Simulation summary

With RPBE, we obtain for B2 ScAl (Pm-3m) an a of 3.411 Å. Measurements on ScAl (Pm-3m) find a = 3.388 Å.
Calculations on B1-phase GaN with Zr occupying 18.8% of the cation sites and 6.25% of the cation sites vacant for charge compensation (relaxed lattice parameters and positions (zero stress), one Ga36Zr9N48 SQS, no configurational averaging) with DFT (PBEsol) (remark: not checked against measurements) yield a lattice constant a of 4.324 Å.